Computed values

Lu8Y7MnO24 in C2/m
functional: r²SCAN0
crystal density: 7.16 g/cc
energy relative to competing phases: 133 meV per atom

SnTaO3 in C2, Ni interstitial defect
functional: the study of a defect (r²SCAN, against HSE06's band edges)
defect formation energy for a midgap Fermi level, minimized over the allowed atomic chemical potentials: -0.29 eV
ΔEf of the interstitial (EF at mid-gap, μ of the pure element): -0.71 eV

BaGe7P12 in R-3
functional: r²SCAN+rVV10
calculated band gap: 0.6 eV
experiment: band gap = 1.6 eV (powder, diffuse reflectance)

AgGe3Te4 in Pm-3m
functional: r²SCAN+rVV10
net spin moment: 0.0 Bohr magnetons per atom

HfMoTc in Imma
functional: r2SCAN meta-GGA
cell volume per atom: 17 A^3/atom

Zr4BN2(31-1) surface in C2/m
functional: r2SCAN meta-GGA
surface energy σ: 1.7 J/m²

ordered In0.75Al0.25As in P-43m, Mg interstitial defect
functional: the study of a defect (r²SCAN+rVV10, against HSE06's band edges)
defect formation energy for a midgap Fermi level, minimized over the allowed atomic chemical potentials: 0.82 eV
ΔEf of the interstitial (EF at mid-gap, μ of the pure element): 0.00 eV

1T-tantalum disulfide
functional: vdW-DF-cx
formation energy from the elements: -1.1 eV atom⁻¹
experiment: TaS2 (P63/mmc): formation enthalpy = -354 kJ/mol (powder, Kubaschewski's thermochemical tables)

La4Sb3Te in I4/mmm
functional: r²SCAN+rVV10
cell volume per atom: 34 A^3/atom

Na2PbO2 (sodium plumbite) in P-1, (010) face
functional: r²SCAN+rVV10
surface energy σ: 0.4 J/m²

ZnGa2SnN4 in I-42m
functional: r2SCAN meta-GGA
K0: 173 GPa

Li2ZnGeO4 (lithium zinc germanate) in Pc, (10-2) face
functional: r2SCAN meta-GGA
surface energy σ: 1.1 J/m²

PdIn15As16 in I-42m
functional: r²SCAN+rVV10
formation energy from the elements: -0.3 eV atom⁻¹

Hf2Ta2C3 in C2/m
functional: r2SCAN meta-GGA
cell volume per atom: 13 A^3/atom

beta-Au2Al
functional: r2SCAN meta-GGA
formation energy from the elements: -0.3 eV atom⁻¹
experiment: Au2Al (γ): formation enthalpy = -104.7 kJ/mol

Zn4In2O7 in P63/mmc
functional: TASK
excess of the minimum direct energy gap over Eg (DFT, TASK functional): 0.00 eV

Ta6V7 in R-3m
functional: BEEF-vdW
cell volume per atom: 16 A^3/atom

BaGe7P10 in P1
functional: r2SCAN meta-GGA
shallow-donor binding energy in the hydrogenic effective-mass approximation: 28.2 meV
aB* of a hydrogen-like donor: 15.8 Å
total (electronic + ionic) dielectric constant ε0 for screening of a point charge: 15.7

Sc5Rh2In4(210) surface in Pbam
functional: r2SCAN meta-GGA
surface energy σ: 1.4 J/m²

rhombohedral germanium selenide
functional: r²SCAN+D4
E_exf: 15.9 meV/Å²
exfoliation energy excluding the vdW contribution: 4.49 meV/Å²

TiAl2Si(112) surface in I-4m2, slab: large
functional: RPBE
H adsorption energy (RPBE): -0.34 eV
RPBE adsorption energy of CH3: 0.39 eV
RPBE ΔΔE_ads (H − CH3): -0.73 eV

HfPd5Ge in P4/mmm
functional: r2SCAN meta-GGA
shear modulus G: 68 GPa
elastic modulus (E): 180 GPa

In7TiV8O32 in C2/m
functional: HSE06 hybrid DFT
crystal density: 4.55 g/cc
energy relative to competing phases: 26 meV per atom

Ti2Si in I4/mcm
functional: RPBE
H adsorption energy (RPBE): -0.952 eV